First-principles data

According to DD-PBE0+SOC, MgCs<sub>2</sub>I<sub>4</sub> (space group I4/mmm) has a theoretical E<sub>gap</sub> of 4.4 eV.
At the r2SCAN level, AlInCaGe<sub>2</sub> (space group P3m1) (lattice parameters set to SrInAlGe<sub>2</sub> values) shows a N(E) within ~0.2 eV of E<sub>F</sub> of 0.069 states/eV per atom.
At the PET-OMAD-S (machine-learned potential) level, Ag<sub>2</sub>RhMg<sub>3</sub> (space group P4/mmm) (remark: without LO-TO splitting) shows an ω<sub>max</sub>(Γ) of 306 1/cm.
According to PBEsol, Pb<sub>2</sub>HgBeAs<sub>4</sub> (space group I-42m) (lattice parameters set to BeHgSn<sub>2</sub>As<sub>4</sub> values) (remark: without LO-TO splitting) has an ω<sub>max</sub>(Γ) of 532 1/cm.
At the AM05 level, CdAg<sub>2</sub>GeS<sub>2</sub>Se<sub>2</sub> (space group Fmm2) shows a ΔE<sub>f</sub> of -0.3 eV per atom.
At the HSE06 level, Sr<sub>2</sub>Ca<sub>2</sub>Pb<sub>2</sub>P<sub>2</sub>BiSb (space group Cm) shows a mean atomic volume of 33 Å³ per atom.
At the r2SCAN level, W<sub>2</sub>Ca<sub>3</sub>N<sub>6</sub> (space group I4/mmm) shows a single-crystal elastic constant C33 of 217.5 GPa, a single-crystal elastic constant C44 of 43.20 GPa, a ν<sub>H</sub> of 0.307, a longitudinal wave speed c<sub>L</sub> in a polycrystal of 6.144 km s⁻¹, a transverse elastic wave velocity in the polycrystal of 3.244 km s⁻¹ and a Debye characteristic temperature from elastic data of 453.4 K.
According to MACE-MPA-0 (machine-learned potential), WTiSi2C4 (space group P3m1) has a lowest zone-center optical phonon frequency (negative if imaginary) of 70.68 1/cm.
According to HSE06, SrCdO2 (space group Pnma) has a theoretical direct band gap of 2.105 eV.
According to PBEsol, Ir7Cd (space group Fm-3m) has a longitudinal wave speed c<sub>L</sub> in a polycrystal of 5.203 km s⁻¹, a transverse elastic wave velocity in the polycrystal of 2.884 km s⁻¹ and a Debye characteristic temperature from elastic data of 392.4 K.
According to WC, Mg2CuSn (space group F-43m) (on the lattice of Li2CuSn) (remark: doubtful) has a N(E) within ~0.2 eV of E<sub>F</sub> of 0.365 states/eV per atom and a mean magnitude of the group velocity on the Fermi surface of 9.581 10⁵ m/s.
According to PBEsol, Hg<sub>3</sub>ZnSe<sub>4</sub> (space group I-42m) has a mean atomic volume of 27 Å³ per atom.
According to r2SCAN, Ti<sub>4</sub>Sc<sub>2</sub>O<sub>11</sub> (space group C2/m) has a mean atomic volume of 12 Å³ per atom.
According to r2SCAN, AuCs<sub>2</sub>As (space group Cmcm) (pressure: 8 GPa) has an a-axis lattice constant of 10.32 angstrom, a lattice parameter b of 7.506 angstrom, a unit-cell parameter c of 5.968 angstrom, a density of 7.723 g/cm3, an average nearest-neighbour interatomic distance of 2.946 angstrom and a min. As–1NN distance of 2.471 angstrom.
According to AM05, Bi<sub>2</sub>Ca (space group Cmcm) has a N(E) within ~0.2 eV of E<sub>F</sub> of 0.374 states/eV per atom.
At the DD-RSH-CAM level, GaAlZn<sub>3</sub>CdNa<sub>2</sub>S<sub>8</sub> (space group P1) (lattice parameters set to Ag<sub>2</sub>CdZn<sub>3</sub>AlGaS<sub>8</sub> values) shows a theoretical direct band gap of 4.567 eV.
At the PET-OMat-S (machine-learned potential) level, HfZr3Ta4N4 (space group I4mm) shows a Hill-averaged shear modulus G<sub>H</sub> of 100.6 GPa, a polycrystalline Young's modulus (Hill) of 258.9 GPa, an ω<sub>max</sub>(Γ) of the simulation cell of 560.4 1/cm, an E<sub>mix</sub> (ref. ZrTaN and HfTaN, both P4/nmm) of 1.010 meV atom⁻¹, a ν<sub>H</sub> of 0.287 and a longitudinal wave speed c<sub>L</sub> in a polycrystal of 5.351 km s⁻¹.
At the r2SCAN level, CdCaSi (space group P4/nmm) shows an a-axis lattice constant of 4.372 angstrom, a unit-cell parameter c of 7.281 angstrom, a density of 4.309 g/cm3, an average nearest-neighbour interatomic distance of 2.894 angstrom and an average distance from Si to its 9 nearest neighbors of 2.996 angstrom.
According to LDA, Al<sub>5</sub>N<sub>2</sub>As<sub>3</sub> (space group Imm2) (remark: doubtful: it includes the strain energy of another functional's geometry) has a ΔE<sub>f</sub> of -0.7 eV per atom.
At the r²SCAN+SOC level, GeNb<sub>3</sub>C<sub>3</sub>Sn (space group Pmm2) (+1.5% biaxial strain parallel to (001), zero out-of-plane strain) shows a N(E) within ~0.2 eV of E<sub>F</sub> of 0.463 states/eV per atom.
According to r2SCAN, PbAlMn<sub>2</sub> (space group I4mm) (remark: doubtful: differences from other cells or methods may come from unequal k-meshes, smearings or other settings) has a lowest zone-center optical phonon frequency (negative if imaginary) of 63.79 1/cm.
According to PBEsol, Fe<sub>2</sub>YGeSi (space group I4mm) (ε<sub>biax</sub> = +0.75% in the (001) plane) has an a-axis lattice constant of 3.967 angstrom, a unit-cell parameter c of 9.564 angstrom, a density of 6.649 g/cm3, an average nearest-neighbour interatomic distance of 2.417 angstrom, a min. Si–1NN distance of 2.235 angstrom and a d<sub>max</sub> from Si to its first coordination shell of 2.235 angstrom.
According to HSE06, nickel monosilicide (space group P4/nmm) has a N(E) within ~0.2 eV of E<sub>F</sub> of 0.211 states/eV per atom and a mean magnitude of the group velocity on the Fermi surface of 7.595 10⁵ m/s.
At the GW (G₀W₀@HSE06) level, CuBS<sub>2</sub> (space group I-42d) (ε<sub>biax</sub> = +2% in the (110) plane) shows a theoretical direct band gap of 2.887 eV. When CuBS2 (I-42d) is measured, the optical gap is 3.61 eV (at an unstated temperature, by diffuse reflectance, on a powder).